Computed values

compound, symmetry, system, functional, remark, result, experiment
MnP-type FeAs, Pnma, -1.5% biaxial strain in the (001) plane, PBEsol, -, "largest atomic spin magnetic moment 0.837 μB; average in-plane normal stress (+ tensile, − compressive) -4.897 GPa", "unstrained FeAs (orthorhombic MnP-type, Pnma): ordered moment = 0.5 μB (powder, for Fe, 12 K, neutron diffraction)"
Hf1 N3 Ti1 Zr1, "P3m1, trigonal", (0001) in-plane biaxial strain of +3%, PBEsol, -, out-of-plane strain normal to (0001) -2.354 %, -
Ag6InSn, P4/mmm, -, LAK, -, N(E) within ~0.2 eV of EF 0.285 states/eV per atom, -
Ba2 O6 Ti1 Zr1, "Fm-3m, cubic", -, r2SCAN, -, density ρ 6.150 g/cm3; avg. NN distance rNN 2.183 Å; a-axis lattice constant 8.196 Å; mean distance between the barium site and the 8 closest atoms 2.898 Å, -
Al1 C1 Hf1 Ta1, "P-3m1, trigonal", "P-3m1-type order, 17% pairs of dissimilar atoms", PET-OMAD-S (machine-learned potential), -, Voigt–Reuss–Hill shear modulus 101.6 GPa; Young's modulus E in the Hill approximation 249.7 GPa; C11 276.4 GPa; C12 82.34 GPa; C13 97.89 GPa; C33 270.6 GPa, -
Cu1 Ga1 O2, "R3m, rhombohedral", -, MACE-MPA-0 (machine-learned potential), -, B0 96 GPa, "Cu1 Ga1 O2 (delafossite, R-3m): bulk modulus = 202 GPa (powder)"
cubic CsGeBr3, "Pm-3m, cubic", under 0.5 GPa pressure, PBE+D3, -, electron effective mass 0.11 m_e, -
Cd1 Cl2, -, "ultrathin sheet, uniaxial strain of +3% in the sheet plane, transverse to the shortest primitive vector", LDA, without LO-TO splitting, top zone-centre optical mode 237 1/cm, -
Ba3 O7 Ti2, "Fmm2, orthorhombic", (001) in-plane biaxial strain of +1%, PBE, doubtful, harmonic mean of the directional hole effective masses 1.387 m_e, -
Al1 N1, -, (10-10) in-plane biaxial strain of +1.6%, PBEsol, -, εs 8.8, "unstrained Al1 N1 (wurtzite, P63mc): static permittivity = 8.5 (300 K)"
As2 La1 Li1 V1, "Pmmm, orthorhombic", (100) in-plane biaxial strain of +2.4%, PBEsol, -, distance from arsenic to the furthest atom in its first coordination sphere 3.214 Å; out-of-plane strain normal to (100) -1.582 %, -
YCl3, -, "sheet, +1.5% biaxial strain in its plane", PBE, doubtful, electron effective mass 2.54 m_e, -
Be3 Cd1 O4, "Pm, monoclinic", (001) in-plane biaxial strain of +1.5%, HSE06@PBE, "doubtful: the step to a band edge, which was taken from another method's bands, may not hold here", calculated energy band gap 3.43 eV, -
Co1 Nb1 Pb1, "F-43m, cubic", (110) in-plane biaxial strain of +4.5%, PBEsol, -, "total energy per atom referenced to zero strain 46.60 meV/atom; average in-plane normal stress (+ tensile, − compressive) 8.804 GPa", -
Cr2 Mo1, "Fd-3m, cubic", -, LDA, -, N(E) within ~0.2 eV of EF 1.615 states/eV per atom, -
Fe3TeO6, R3, -, CHGNet 0.3.0 (machine-learned potential), without LO-TO splitting, top zone-centre optical mode 584 1/cm, -
Hf1 Mo1 N2, "C2/m, monoclinic", -, r2SCAN, -, N(E) within ~0.2 eV of EF 0.204 states/eV per atom, -
Ni3 Pd3 Si2, "Pmmm, orthorhombic", -, PBEsol, -, formation energy per atom -0.44 eV atom⁻¹, -
O1 Pb1, -, "ultrathin sheet, uniaxial strain of +1.5% in the sheet plane, transverse to the shortest primitive vector", HSE06, -, calculated energy band gap 3.37 eV, -
Co6 Mn1 Pt1, "P4/mmm, tetragonal", "ε_biax = +1.5% in the (100) plane, all other strains zero", PBEsol, -, "total energy per atom referenced to zero strain 5.232 meV/atom; average in-plane normal stress (+ tensile, − compressive) 3.859 GPa", -
Al1 K1 Te2, "I4/mcm, tetragonal", (001) in-plane biaxial strain of +1%, BLYP+D3, -, volume per atom 34.3 A^3/atom, -
MnZnO2, Cm, -, MACE-MPA-0 (machine-learned potential), doubtful, B0 121 GPa, -
S1 Se5 Sn2 Ti1, "P3m1, trigonal", -, PET-OMat-S+D3(BJ) (machine-learned potential), -, volume per atom 23.7 A^3/atom, -
Fe2 O1 Se1, "R-3m, rhombohedral", -, r2SCAN, doubtful: it includes the strain energy of another functional's geometry, formation energy per atom -0.52 eV atom⁻¹, -
ZrS2, I41/amd, -, r2SCAN, doubtful: it includes the strain energy of another functional's geometry, energy relative to the P21/c phase 42.93 meV/atom, -
Ge5 Si3, "P3m1, trigonal", -, PBE, -, a-axis lattice constant 3.986 Å; c-axis length 13.09 Å; density ρ 4.127 g/cm3; avg. NN distance rNN 2.433 Å; smallest first-neighbour distance of germanium 2.419 Å; distance from germanium to the furthest atom in its first coordination sphere 2.492 Å, -
Al1 Hf2 Zr1, "Pmm2, orthorhombic", (010) in-plane biaxial strain of +1.6%, r2SCAN, -, N(E) within ~0.2 eV of EF 0.772 states/eV per atom; Fermi-surface average of vF 2.975 10⁵ m/s, -
Se6 Ta1 Ti1 Zr1, -, ultrathin sheet, PBE, doubtful, N(E) within ~0.2 eV of EF 0.465 states/eV per atom, -
Hf1 O2, "P42/nmc, tetragonal", -, PBE0, -, calculated energy band gap 7.13 eV, Hf1 O2 (phase not stated): band gap = 6.0 eV
Dy6 Mg4 Ni12 Pd1, "Im-3m, cubic", -, PBE, -, a-axis lattice constant 9.146 Å, -
omega-Ti, -, (10-10) in-plane biaxial strain of +2%, LDA, -, N(E) within ~0.2 eV of EF 1.050 states/eV per atom, -
Ge1 Si3 Ti4, "P2/m, monoclinic", -1.5% [100] uniaxial strain, PBE, -, N(E) within ~0.2 eV of EF 0.527 states/eV per atom; total energy per atom referenced to zero strain 1.318 meV/atom; axial stress under uniaxial loading (tensile positive) -1.599 GPa, -